Computed values

Within DFT-PBEsol, Cu3Au5 (I4/mmm) (-0.8% uniaxial strain along [110]) is found to have a density of states within about 0.2 eV of the Fermi level of 0.285 states/eV per atom, an energy relative to the unstrained cell of 0.229 meV/atom and a uniaxial stress, positive in tension of -0.533 GPa.
Within PET-MAD-S 1.6 (machine-learned potential), Au4P10Pb (R3m, No. 160) is found to have a lowest optical phonon at the zone centre (negative if imaginary) of 49.18 cm⁻¹.
AgB4Na7O10 (P1, No. 1) was studied in MACE-MPA-0 (machine-learned potential), where its shear modulus (Hill average) equals 21.14 GPa, its Young's modulus (Hill average) equals 55.60 GPa, its Poisson's ratio (Hill average) equals 0.315, its longitudinal speed of sound in a polycrystal equals 5.164 km/s, its transverse speed of sound in a polycrystal equals 2.684 km/s and its elastic Debye temperature equals 389.1 K.
AgNb2O7Sc (I-4m2, No. 119) (2.5 GPa) was studied in r2SCAN+rVV10, where its computed band gap equals 0.9 eV.
Within DFT-PBE, Ag3Co (P-6m2, No. 187) (-1% (0001) biaxial strain) is found to have a lattice constant a of 2.797 Å, a lattice constant c of 9.469 Å, a density of 9.904 g/cm³, a mean distance to the nearest neighbour of 2.763 Å, a shortest distance from Ag to its first shell of neighbours of 2.752 Å and a longest distance from Ag to its first shell of neighbours of 2.981 Å.
Within DFT (LDA), Al2FeLa3O9 (P4/mmm, No. 123) is found to have a density of states within about 0.4 eV of the Fermi level of 0.186 states/eV per atom and a spin polarisation near the Fermi level of -60.41 %.
NdSi2Zn2 (I4/mmm, No. 139) was studied in DFT-r2SCAN, where its density of states within about 0.2 eV of the Fermi level equals 0.824 states/eV per atom, its spin polarisation near the Fermi level equals 54.72 % and its largest spin moment on one atom equals 2.960 μB.
Within DFT-r2SCAN, a two-dimensional crystal of SeSn (both in-plane lattice constants changed by +2.4%) is found to have an ionization energy of 5.0 eV.
Experimentally, Ni (Fm-3m) has a volume of 10.94 Å³/atom (diffraction). Within DFT-PBE, fcc Ni (ferromagnetic (001) planes stacked antiferromagnetically) is found to have a volume of 11 Å³/atom.
Within SevenNet-l3i5 (machine-learned potential), AlHf3PbZr3 (R-3, No. 148) is found to have an energy of formation of -0.2 eV/atom.
InO4ScZn (R3m, No. 160) (uniaxial strain ∥ [11-20]: +2%, transverse dimensions constant) was studied in DFT (LDA), where its mean electron mass equals 0.26 m_e.
GeO6Si2 (C222, No. 21) (uniaxial strain ε = +2% along [010]) was studied in HSE06@PBE, where its computed smallest direct gap equals 6.406 eV.
AgBiO2 (Pmc21) (+2% biaxial strain in the (001) plane) was studied in DFT-PBEsol, where its computed smallest direct gap equals 0.876 eV.
Within DFT-r2SCAN, orthorhombic H2Sr is found to have a computed band gap of 3.6 eV.
Within DFT-r2SCAN, Sb2Sr2CaCu2O8 (I4/mmm) (remark: doubtful: it includes the strain energy of another functional's geometry) is found to have an energy of formation of -1.8 eV/atom.
Measurements on Sn (I41/amd) find a transverse speed of sound of 1.67 km/s (298 K, rolled). Measurements on Sn (beta (white tin), I41/amd) find a Poisson's ratio of 0.33. Measurements on Sn (phase not stated) find a Debye temperature of 195 K (calorimetric, low-temperature limit). Measurements on Sn (white, I41/amd) find a longitudinal speed of sound of 3.3 km/s (298 K). Within PET-MAD-S 1.6 (machine-learned potential), bct Sn (I4/mmm, No. 139) is found to have an elastic constant C44 of 17.28 GPa, a Poisson's ratio (Hill average) of 0.441, a longitudinal speed of sound in a polycrystal of 2.604 km/s, a transverse speed of sound in a polycrystal of 0.849 km/s and an elastic Debye temperature of 96.06 K.